Calculated properties

r²SCAN run on ordered Hf₀.₅Ti₀.₅GeO₄ (space group Pmmm, No. 47) finished: ρ = 6.619 g/cm³, nearest-neighbor distance averaged over all atoms = 1.920 angstrom, a-axis length = 2.972 angstrom, b = 6.453 angstrom, cell length c = 6.535 angstrom, average of the 6 shortest interatomic distances from the Ti site = 1.983 angstrom
r²SCAN run on SrNa₂Br₄ (space group C2/m, No. 12) finished: ρ = 3.303 g/cm³, nearest-neighbor distance averaged over all atoms = 2.900 angstrom, a-axis length = 15.47 angstrom, b = 4.438 angstrom, cell length c = 7.278 angstrom, lattice parameter β (conventional cell) = 114.3 °
r²SCAN run on SnBa₃S₄ (space group Pmm2, No. 25), at 8 GPa finished: ρ = 5.212 g/cm³, nearest-neighbor distance averaged over all atoms = 2.830 angstrom, shortest bond length from Sn to its first coordination sphere = 2.566 angstrom, maximum distance from Sn to its first-shell neighbors = 2.690 angstrom, volumetric strain = -16.42 %
HSE run on ordered Al₂Se₁.₅S₁.₅ (space group P1, No. 1) finished: ρ = 3.074 g/cm³, nearest-neighbor distance averaged over all atoms = 2.310 angstrom, a-axis length = 6.677 angstrom, b = 6.748 angstrom, cell length c = 7.118 angstrom, average distance from Se to its 2 nearest neighbors = 2.347 angstrom
r²SCAN run on Be₄RbAs₃ (space group P4/mmm, No. 123) finished: ρ = 3.980 g/cm³, nearest-neighbor distance averaged over all atoms = 2.435 angstrom, a-axis length = 3.786 angstrom, cell length c = 10.08 angstrom, average of the 20 shortest interatomic distances from the Rb site = 3.797 angstrom
r²SCAN+rVV10 run on Sr₂BaI₆ (space group R3̄m, No. 166) finished: ρ = 4.198 g/cm³, nearest-neighbor distance averaged over all atoms = 3.340 angstrom, a-axis length = 4.866 angstrom, cell length c = 62.15 angstrom, average of the 6 shortest interatomic distances from the Sr site = 3.304 angstrom
r²SCAN+D3(BJ) run on Pt₂NbS₂Se₄ (space group P3m1, No. 156) finished: ρ = 7.528 g/cm³, nearest-neighbor distance averaged over all atoms = 2.489 angstrom, a-axis length = 3.595 angstrom, cell length c = 17.01 angstrom, average of the 6 shortest interatomic distances from the Nb site = 2.569 angstrom
r²SCAN run on TaCs₂OBr₄Cl (space group I4mm, No. 107) finished: ρ = 4.449 g/cm³, nearest-neighbor distance averaged over all atoms = 2.650 angstrom, a-axis length = 7.421 angstrom, cell length c = 11.09 angstrom, average Cl nearest-neighbor distance = 2.626 angstrom, average Br nearest-neighbor distance = 2.576 angstrom
r²SCAN run on Ba2CaSnSe3S (space group Pm) finished: ρ = 4.710 g/cm³, nearest-neighbor distance averaged over all atoms = 3.010 angstrom, a-axis length = 7.654 angstrom, b = 4.423 angstrom, cell length c = 7.758 angstrom, lattice parameter β (conventional cell) = 109.5 °
r²SCAN run on B20 RuGe (space group P213), -1% uniaxial strain along [001] finished: ρ = 10.12 g/cm³, nearest-neighbor distance averaged over all atoms = 2.447 angstrom, shortest bond length from Ge to its first coordination sphere = 2.447 angstrom, maximum distance from Ge to its first-shell neighbors = 3.033 angstrom, average lateral strain = 0.370 %
HSE run on ordered In₀.₂Al₀.₈P (space group I4̄, No. 82) finished: ρ = 2.928 g/cm³, nearest-neighbor distance averaged over all atoms = 2.387 angstrom, a-axis length = 8.778 angstrom, cell length c = 5.558 angstrom, average of the 4 shortest interatomic distances from the P site = 2.407 angstrom
r²SCAN run on BiCs₄Sb₃N₄ (space group Cm, No. 8) finished: ρ = 4.321 g/cm³, nearest-neighbor distance averaged over all atoms = 2.485 angstrom, a-axis length = 19.00 angstrom, b = 5.265 angstrom, cell length c = 9.141 angstrom, lattice parameter β (conventional cell) = 102.5 °
r²SCAN run on Sc₂CaTe₃ (space group P3̄m1, No. 164) finished: ρ = 5.157 g/cm³, nearest-neighbor distance averaged over all atoms = 2.985 angstrom, a-axis length = 4.278 angstrom, cell length c = 10.42 angstrom, average of the 6 shortest interatomic distances from the Sc site = 2.966 angstrom
r²SCAN run on SnBaLi₂O₄ (space group I4̄2m, No. 121) finished: ρ = 4.943 g/cm³, nearest-neighbor distance averaged over all atoms = 2.083 angstrom, a-axis length = 5.541 angstrom, cell length c = 7.307 angstrom, average of the 4 shortest interatomic distances from the Sn site = 1.968 angstrom
r²SCAN run on Au₂AgKSe₂ (space group C2/m, No. 12) finished: ρ = 6.708 g/cm³, nearest-neighbor distance averaged over all atoms = 2.632 angstrom, a-axis length = 9.849 angstrom, b = 6.273 angstrom, cell length c = 5.610 angstrom, lattice parameter β (conventional cell) = 93.38 °
r²SCAN run on ZnCdBeTe₂Se (space group C2, No. 5) finished: ρ = 5.449 g/cm³, nearest-neighbor distance averaged over all atoms = 2.480 angstrom, a-axis length = 5.898 angstrom, b = 18.25 angstrom, cell length c = 5.899 angstrom, lattice parameter β (conventional cell) = 90.33 °
GGA-PBEsol run on Pr₂LiO₃H (space group Immm, No. 71) finished: ρ = 7.228 g/cm³, nearest-neighbor distance averaged over all atoms = 2.034 angstrom, a-axis length = 3.424 angstrom, b = 3.659 angstrom, cell length c = 12.39 angstrom, average of the 9 shortest interatomic distances from the Pr site = 2.482 angstrom [measured: a = 3.51, b = 3.707, c = 12.727 Å (298 K, neutron powder diffraction, on the paper's own axes)]
r²SCAN run on cubic ZrO₂ (space group Fm3̄m, No. 225) finished: ρ = 6.209 g/cm³, nearest-neighbor distance averaged over all atoms = 2.204 angstrom, a-axis length = 5.089 angstrom, average of the 6 shortest interatomic distances from the Zr site = 2.204 angstrom [measured: density 5.9 g/cm³ (cubic, stabilised with CaO), a = 5.08 Å (fluorite)]
r²SCAN run on InGa3As2SbP (space group Pm) finished: ρ = 5.192 g/cm³, nearest-neighbor distance averaged over all atoms = 2.468 angstrom, a-axis length = 7.167 angstrom, b = 4.128 angstrom, cell length c = 7.186 angstrom, lattice parameter β (conventional cell) = 109.5 °
r²SCAN run on Ba3SrBe2As4 (space group Cm) finished: ρ = 4.579 g/cm³, nearest-neighbor distance averaged over all atoms = 2.658 angstrom, a-axis length = 18.33 angstrom, b = 4.208 angstrom, cell length c = 7.688 angstrom, lattice parameter β (conventional cell) = 90.63 °
r²SCAN run on HfScN (space group P6̄m2, No. 187) finished: ρ = 8.511 g/cm³, nearest-neighbor distance averaged over all atoms = 2.365 angstrom, a-axis length = 3.164 angstrom, cell length c = 10.69 angstrom, mean distance between the Hf site and its first-shell neighbors = 2.923 angstrom
r²SCAN+D3(BJ) run on SiS₂ (space group Pna2₁, No. 33) finished: ρ = 2.393 g/cm³, nearest-neighbor distance averaged over all atoms = 2.122 angstrom, a-axis length = 5.849 angstrom, b = 7.612 angstrom, cell length c = 5.748 angstrom, d_min(Si–any atom) = 2.121 angstrom [measured: SiS2 (Ibam): density 2020 kg/m³, or 2.02 g/cm³ (298 K)]
r²SCAN run on MnTi₃Mo₂ (space group R3̄m, No. 166) finished: ρ = 7.115 g/cm³, nearest-neighbor distance averaged over all atoms = 2.509 angstrom, a-axis length = 5.300 angstrom, cell length c = 11.24 angstrom, average of the 16 shortest interatomic distances from the Mo site = 3.006 angstrom
GGA-PBEsol run on PdHfGe (space group F4̄3m, No. 216) finished: ρ = 10.68 g/cm³, nearest-neighbor distance averaged over all atoms = 2.623 angstrom, a-axis length = 6.058 angstrom, average of the 4 shortest interatomic distances from the Hf site = 2.623 angstrom
HSE run on ordered LaOBr₀.₂₅Cl₀.₂₅I₀.₅ (space group I4mm, No. 107) finished: ρ = 5.327 g/cm³, nearest-neighbor distance averaged over all atoms = 2.706 angstrom, a-axis length = 5.793 angstrom, cell length c = 18.37 angstrom, average distance from Cl to its 8 nearest neighbors = 3.264 angstrom, average distance from Br to its 8 nearest neighbors = 3.402 angstrom
r²SCAN run on TiZr₅O₃ (space group P31m, No. 157) finished: ρ = 6.582 g/cm³, nearest-neighbor distance averaged over all atoms = 2.263 angstrom, a-axis length = 5.589 angstrom, cell length c = 5.148 angstrom, average distance from Ti to its 3 nearest neighbors = 2.233 angstrom, average distance from Zr to its 3 nearest neighbors = 2.307 angstrom
r²SCAN run on Ru2AgNi (space group P4mm) finished: ρ = 11.13 g/cm³, nearest-neighbor distance averaged over all atoms = 2.603 angstrom, a-axis length = 2.701 angstrom, cell length c = 7.538 angstrom, average of the 12 shortest interatomic distances from the Ag site = 2.767 angstrom
GGA-PBEsol run on NiCr₄AgTe₈ (space group F4̄3m, No. 216) finished: ρ = 6.843 g/cm³, nearest-neighbor distance averaged over all atoms = 2.583 angstrom, a-axis length = 11.06 angstrom, average of the 4 shortest interatomic distances from the Te site = 2.649 angstrom
r²SCAN run on ordered Ba₀.₂₅Sr₀.₇₅BrI (space group I4mm, No. 107) finished: ρ = 4.696 g/cm³, nearest-neighbor distance averaged over all atoms = 3.252 angstrom, a-axis length = 7.163 angstrom, cell length c = 16.92 angstrom, average distance from Ba to its 9 nearest neighbors = 3.502 angstrom, average distance from Sr to its 9 nearest neighbors = 3.461 angstrom
r²SCAN run on antiperovskite AuK₃O finished: ρ = 3.836 g/cm³, nearest-neighbor distance averaged over all atoms = 2.831 angstrom, a-axis length = 5.229 angstrom, average of the 2 shortest interatomic distances from the K site = 2.614 angstrom [measured: a = 5.24 Å (diffraction)]
r²SCAN run on B1 ZnSe finished: ρ = 6.380 g/cm³, nearest-neighbor distance averaged over all atoms = 2.658 angstrom, a-axis length = 5.316 angstrom, d_min(Zn–any atom) = 2.658 angstrom [measured: ZnSe (F-43m): density 5.27 g/cm³ (300 K)]
r²SCAN run on PdY₃Ba (space group Pm3̄m, No. 221) finished: ρ = 4.790 g/cm³, nearest-neighbor distance averaged over all atoms = 3.040 angstrom, a-axis length = 5.614 angstrom, average of the 2 shortest interatomic distances from the Y site = 2.807 angstrom